Computed values

Within GFN1-xTB (tight binding), GeSi2 (space group I-4m2) (-2% uniaxial strain along [001]) is found to have an energy relative to the unstrained structure of 2.237 meV atom⁻¹ and a longitudinal stress in uniaxial tension (+) or compression (−) of -1.543 GPa.
When unstrained BN (hexagonal, P63/mmc) is measured, the highest zone-centre phonon is 1370 cm⁻¹ (Lorentz oscillator parameters from literature infrared data). Within GGA-PBE, w-BN (space group P63mc) (+1.5% biaxial strain in the (0001) plane, other dimensions held) (remark: without LO-TO splitting) is found to have a highest Γ-point phonon frequency of 1096 cm-1.
Within DFT-LDA, Ge2 O8 Si1 Sn1 (space group Cmm2, orthorhombic) is found to have a formation energy of -2.22 eV per atom.
Within PET-OMat-S (machine-learned potential), Mn1 Ni4 Pd1 Pt2 (space group Pmm2, orthorhombic) is found to have a polycrystalline shear modulus in the Voigt-Reuss-Hill approximation of 75.24 GPa, a Young's modulus E in the Hill approximation of 196.5 GPa, a VRH Poisson's ratio of 0.306, a longitudinal wave velocity of the polycrystalline aggregate of 4.623 km s⁻¹, a transverse wave speed cT in a polycrystalline solid of 2.445 km s⁻¹ and an elastic Debye temperature θD of 346.3 K.
B3 Ga2 N6 Y1 (space group P3m1, trigonal) was studied in TPSS, where its harmonic mean of the directional hole effective masses equals 0.595 m_e.
Within DFT-LDA, hcp cobalt (space group P63/mmc, hexagonal) (+2.4% biaxial strain in the (0001) plane) (remark: doubtful) is found to have a ⟨vF⟩ of 3.270 10⁵ m/s.
Within GGA-PBE, Ti2Sn3O10 (space group Cmmm) (remark: without LO-TO splitting) is found to have a highest Γ-point phonon frequency of 729 cm-1.
Pt1 Te4 V1 (space group P2/m, monoclinic) was studied in revPBE, where its net spin moment equals 0.27 Bohr magnetons per atom.
Experimentally, NbC (Fm-3m) has a volume of 11.16 Å³/atom (diffraction). Within r²SCAN, B1 niobium carbide is found to have an average volume per atom of 11.4 Å³/atom.
silver chromium disulfide (AgCrS2) (space group R3m, rhombohedral) (-1% biaxial strain in the (0001) plane) was studied in PBE+U, where its net spin moment equals 0.75 Bohr magnetons per atom.
Experiment gives CaAl2 (Fd-3m) a volume of 21.49 Å³/atom (diffraction). Within rev-vdW-DF2, C15 CaAl2 (space group Fd-3m, cubic) is found to have an average volume per atom of 21.4 Å³/atom.
Hf2 Mo1 O8 Zr1 (space group P2, monoclinic) was studied in r²SCAN, where its net spin moment equals 0.17 Bohr magnetons per atom.
Ge1 Ru4 Si3 (space group R3, rhombohedral) (-4.5% biaxial strain in the (0001) plane) was studied in r²SCAN, where its unit cell dimension a equals 6.384 Å, its c equals 8.574 Å, its crystal density equals 9.237 g/cm³, its avg. NN distance rNN equals 2.362 Å, its shortest Ge–neighbor distance in the first coordination shell equals 2.486 Å and its distance from Ge to its farthest first-shell neighbor equals 2.933 Å.
Within LAK, Ba2 O6 Sn1 Ti1 (space group Amm2, orthorhombic) is found to have a calculated bandgap energy of 3.06 eV.
C1 N1 Ti1 W1 (space group R3m, rhombohedral) was studied in GGA-PBEsol, where its formation energy equals -0.79 eV per atom.
When RhGe (Pnma) is measured, the formation enthalpy is -110 kJ/mol (by direct synthesis calorimetry). Within GGA-PBEsol, RhGe (space group Pnma) is found to have a formation energy of -0.59 eV per atom.
Fe1 O4 Rb6 (space group P63mc, hexagonal) was studied in PBE+U, where its net spin moment equals 0.00 Bohr magnetons per atom.
As measured, Mn0.50Zn0.50 (alloy, β1, CsCl type, Pm-3m) has an ordered moment of 3.4 μB (for Mn, canted, total Mn moment, neutron diffraction). Within rSCAN, Mn1 Zn1 (space group Pm-3m, cubic) is found to have an electronic density of states near the Fermi level (within about 0.2 eV) of 0.502 states/eV per atom, a ⟨vF⟩ of 6.197 10⁵ m/s, a spin polarisation in the vicinity of the Fermi level of -41.96 % and a max. atomic spin moment ms of 3.805 μB.
As1 Cd2 I1 (space group P-6m2, hexagonal) was studied in revPBE, where its electronic density of states near the Fermi level (within about 0.2 eV) equals 0.218 states/eV per atom and its ⟨vF⟩ equals 4.745 10⁵ m/s.
Sn1 Y1 Zn1 (space group Ima2, orthorhombic) was studied in GGA-PBEsol, where its calculated bandgap energy equals 0.00 eV.
O4 Ru1 V1 (space group Cmmm, orthorhombic) (+1% biaxial strain in the (001) plane, other dimensions held) was studied in SevenNet-0 (machine-learned potential) (remark: doubtful: it relaxed to a cell whose proportions differ from the given one's by over 8%), where its energy relative to the unstrained structure equals 3.010 meV atom⁻¹ and its mean in-plane stress σ∥ (positive = tensile) equals 4.478 GPa.
monoclinic silver orthovanadate (-0.75% biaxial strain in the (001) plane) was studied in PET-OMAD-S+D3(BJ) (machine-learned potential), where its energy relative to the unstrained structure equals 0.325 meV atom⁻¹ and its mean in-plane stress σ∥ (positive = tensile) equals -0.528 GPa.
Within PBEsol+D3, As1 In3 P1 Sb1 (space group Imm2, orthorhombic) (+1.5% biaxial strain in the (001) plane) is found to have an average volume per atom of 29.4 Å³/atom.
Ge1 Pd3 Si2 Ti3 (space group P-62m, hexagonal) (at 12 GPa) was studied in SevenNet-l3i5 (machine-learned potential), where its average volume per atom equals 14.4 Å³/atom.